Computed values

Q: What does r2SCAN+D3(BJ) give for AlGa3S4Br4 (space group Cm)?
A: The directional harmonic mean hole mass ⟨1/mh*⟩⁻¹ is 1.227 m_e.

Task: estimate the rev-vdW-DF2 result for GeAs4STe6 (space group P-3m1).
Answer: V/N 26.8 A^3/atom

Q: What does PBEsol give for PtNi7Ge4 (space group P-3m1)?
A: The V/N is 11.9 A^3/atom.

Q: What does r2SCAN give for CsAlTe2 (space group Ama2)?
A: The heat of formation is -0.99 eV per atom.

Q: What does HSE06 give for Sn4SeS3 (space group P-1) (remark: doubtful: it includes the strain energy of another functional's geometry)?
A: The relative energy taking the Cm atomic ordering with 50% unlike-species pairs as zero is -0.887 meV per atom.

Task: estimate the LDA result for ZrMo2S8 (space group C2/m).
Answer: DOS near EF (about ±0.4 eV) 0.257 states/eV per atom

Task: estimate the PBEsol result for InAlN2 (space group P3m1).
Answer: V/N 12.9 A^3/atom

Q: What does WC give for Pt5Cu (space group Cmmm)?
A: The DOS near EF (about ±0.2 eV) is 1.021 states/eV per atom.

Q: What does r2SCAN+rVV10 give for Al3B3N4As2 (space group P3m1) (on the lattice of Al3B3N4P2)?
A: The average nearest-neighbor distance ⟨dNN⟩ is 1.748 Å and the average distance from the As site to its first coordination shell is 1.948 Å.

Task: estimate the DD-r2SCANH result for CaB4O7 (space group Cmcm) (+1.2% biaxial strain in the (001) plane).
Answer: computed minimum direct band gap 10.57 eV

Q: What does PET-OMat-S+D3(BJ) (machine-learned potential) give for MgIn2Se4 (space group I-4)?
A: The c44 is 23.23 GPa, the VRH Poisson's ratio is 0.288, the longitudinal sound speed in the polycrystalline material is 3.242 km s⁻¹, the aggregate shear-wave velocity VS is 1.769 km s⁻¹ and the elastic-constant Debye temperature TD is 193.8 K.

Q: What does BEEF-vdW give for Pd4CuAg (space group C2/m)?
A: The DOS near EF (about ±0.2 eV) is 1.290 states/eV per atom.

Q: What does mTASK give for O1-NiO2 (space group P-3m1) (uniaxially strained by +3% along [0001])?
A: The me* is 1.15 m_e.

Q: What does WC+SOC give for HgMoIr2 (space group P4/mmm)?
A: The DOS near EF (about ±0.2 eV) is 0.568 states/eV per atom and the average Fermi velocity is 5.655 10⁵ m/s.

Measurements on KTaO3 (Pm-3m) find an electron mass of 0.5 m_e (density-of-states, degenerate n-type, Schottky barrier tunnelling).
Task: estimate the r2SCAN result for KTaO3 (space group Pnma) (external pressure of 3 GPa).
Answer: me* 0.96 m_e

Q: What does PBEsol give for β-Al2TiO5 (space group Cmcm) (-1.2% biaxial strain in the (001) plane)?
A: The V/N is 10.0 A^3/atom.

Q: What does LAK give for CoPd2NiSi4 (space group Pm) (-2% biaxial strain in the (001) plane)?
A: The computed VBM–CBM gap is 0.00 eV.

Q: What does HSE12+SOC give for Au2Cu3NiSn2 (space group Amm2)?
A: The DOS near EF (about ±0.2 eV) is 0.273 states/eV per atom.

Q: What does r2SCAN give for KAsSn2O6 (space group Amm2) (external pressure of 6 GPa)?
A: The cell length a is 7.960 Å, the b-axis lattice constant is 5.609 Å, the unit cell dimension c is 5.791 Å, the ρ_calc is 5.746 g/cc, the average nearest-neighbor distance ⟨dNN⟩ is 2.032 Å and the average of the 6 shortest interatomic distances from the Sn site is 2.035 Å.

In the lab, unstrained AgAlTe2 (I-42d) shows a band gap of 2.35 eV.
Task: estimate the PBEsol result for chalcopyrite AgAlTe2 (biaxially strained by +3% in the (100) plane).
Answer: computed minimum direct band gap 0.989 eV

Q: What does TASK give for GaNbO4 (space group Cmmm)?
A: The me* is 0.72 m_e.

Task: estimate the PBEsol result for Cu3SbS4 (space group P-43m) (biaxially strained by -1% in the (110) plane).
Answer: DOS near EF (about ±0.2 eV) 0.469 states/eV per atom, E(ε) − E(0) 0.742 meV per atom and average in-plane stress (tensile positive) -0.495 GPa

Task: estimate the PET-OMat-S+D3(BJ) (machine-learned potential) result for Li4H16As3PC4O12 (space group P1).
Answer: V/N 10.3 A^3/atom

Q: What does r2SCAN give for Hg2SeTe (space group I-42m)?
A: The V/N is 32.5 A^3/atom.